Simulation summary

Within vdW-DF, TiSn2S3Se3 [No. 156] ((0001) biaxial strain, ε = -2.4%) is found to have a density of states within about 0.2 eV of the Fermi level of 0.096 states/eV per atom, an energy relative to the unstrained cell of 11.63 meV/atom and a mean in-plane stress, positive in tension of -3.074 GPa.
W2Ni2CS [No. 31] was studied in r2SCAN (remark: doubtful: it includes the strain energy of another functional's geometry), where its formation energy equals 0.23 eV/atom.
Within GW (G₀W₀@PBEsol), wurtzite aluminum antimonide [No. 186] is found to have a calculated smallest direct gap of 1.601 eV. When AlSb (F-43m) is measured, the smallest direct gap is 2.22 eV (single crystal, 300 K, p-type, electroreflectance).
Within PBE, cobalt (Co) [No. 225] is found to have a volume of 11.0 Å³/atom. In experiments on Co (Fm-3m), the volume is 11.13 Å³/atom (291 K, diffraction).
Cs2TeSe2 [No. 36] (ε_[010] = +1.6%, uniaxial) was studied in PW91, where its hole mass (harmonic mean over directions) equals 1.537 m_e.
ZrTi2 [P6/mmm] (+1.5% biaxial strain in the (0001) plane, other dimensions held) was studied in SevenNet-0 (machine-learned potential), where its lowest optical phonon at the zone centre (negative if imaginary) equals -52.40 cm⁻¹.
magnesium metastannate (MgSnO3) [No. 155] was studied in rigid-ion Morse (force field), where its volume equals 11.4 Å³/atom.
Within LDA, Ge2BiSb3Te8 [No. 160] ((0001) biaxial strain, ε = +0.5%) is found to have a density of states within about 0.4 eV of the Fermi level of 0.412 states/eV per atom.
Within PBE+U, Ba3MnNbO7 [No. 41] is found to have a volume of 15.3 Å³/atom.
In2Al2NAs3 [Pm] (+1.2% uniaxial strain along [100]) was studied in LDA, where its density of states within about 0.2 eV of the Fermi level equals 0.085 states/eV per atom, its energy relative to the unstrained cell equals 0.542 meV/atom and its uniaxial stress, positive in tension equals 0.730 GPa.
BeBrF [No. 46] was studied in PBE+D3(BJ) (remark: without LO-TO splitting), where its highest zone-center phonon frequency equals 925 cm-1.
Within r2SCAN, K2BaCo2F8 [No. 166] is found to have a net magnetic moment of 0.46 μB/atom.
SnGe [P63mc] was studied in PET-OMat-S (machine-learned potential), where its volume equals 30.1 Å³/atom.
Within PBE, Ga4PAs2Sb [No. 38] (ε_[010] = +1%, uniaxial) is found to have a lattice constant a of 4.106 Å, a lattice constant b of 8.311 Å, a lattice constant c of 11.57 Å, a density of 4.891 g/cm³, a mean distance to the nearest neighbour of 2.470 Å and a shortest distance from Sb to its first shell of neighbours of 2.591 Å.
Within PBEsol, CrTi3ZrN5 [No. 107] ((001) biaxial strain, ε = -1.6%) is found to have a density of states within about 0.2 eV of the Fermi level of 0.355 states/eV per atom, a spin polarisation near the Fermi level of -13.11 %, a largest spin moment on one atom of 1.918 μB, an energy relative to the unstrained cell of 10.58 meV/atom and a mean in-plane stress, positive in tension of -11.33 GPa.
Within PET-MAD-S 1.6 (machine-learned potential), SrPbTi2O6 [No. 123] ((001) biaxial strain, ε = +2.25%) is found to have a lowest optical phonon at the zone centre (negative if imaginary) of -226.0 cm⁻¹.
Within PBE, PbZnSe2 [No. 166] (in the PbZnS2 lattice) is found to have a density of states within about 0.2 eV of the Fermi level of 0.067 states/eV per atom.
Within PBE, α-berlinite (aluminum phosphate) (at 5 GPa) is found to have a volume of 12.1 Å³/atom. Experimentally, AlPO4 (P3221) at ambient pressure has a volume of 12.88 Å³/atom (298 K, diffraction).
Within r2SCAN, Li3Co3OF7 [Cm] is found to have a net magnetic moment of 0.21 μB/atom.
Ge3Si [No. 156] was studied in PBE, where its formation energy equals 0.04 eV/atom.
Within LDA, silver nitrite (AgNO2) [No. 44] (ε_[100] = +1.2%, uniaxial) is found to have a volume of 12.3 Å³/atom. Experimentally, unstrained AgNO2 (Imm2) has a volume of 14.10 Å³/atom (diffraction).
GeSn3O8 [No. 12] was studied in HSE06@PBE, where its calculated band gap equals 2.74 eV.
PdCuAuIn [No. 216] (at 5 GPa) was studied in LDA, where its volume equals 15.0 Å³/atom.
Within Tersoff (force field), Ge2Si [No. 156] (ε_[11-20] = -0.75%, uniaxial) is found to have an energy relative to the unstrained cell of 0.550 meV/atom and a uniaxial stress, positive in tension of -1.080 GPa.
La2HgPbSi2 [No. 44] (ε_[100] = +1.5%, uniaxial) was studied in PBEsol, where its longest distance from Si to its first shell of neighbours equals 2.638 Å and its mean transverse strain equals -0.472 %.
ScAlN2 [No. 156] (ε_[11-20] = -3.6%, uniaxial) was studied in PBEsol (remark: doubtful), where its mean electron effective mass equals 0.81 m_e.
GaAlO3 [Cm] was studied in r2SCAN+D3(BJ), where its formation energy equals -2.71 eV/atom.
Within PET-OMat-S (machine-learned potential), HfTi3O8 [No. 65] (ε_[010] = -0.75%, uniaxial) is found to have a volume of 11.1 Å³/atom.
PdAuSn8 [C222] (+3% biaxial strain in the (100) plane) was studied in r2SCAN, where its longest distance from Pd to its first shell of neighbours equals 2.855 Å and its strain normal to the (100) plane equals -3.367 %.
BaSrZrTiO6 [No. 25] was studied in LDA, where its formation energy equals -3.63 eV/atom.
AgCu3As4S4 [No. 6] ((001) plane strained biaxially by -3%, remaining dimensions unchanged) was studied in PET-OMat-S (machine-learned potential), where its energy relative to the unstrained cell equals 17.34 meV/atom and its mean in-plane stress, positive in tension equals -4.797 GPa.
Within PBEsol, MnFeCo3Ni3 [No. 166] ((0001) biaxial strain, ε = -0.75%) is found to have a strain normal to the (0001) plane of 0.338 %.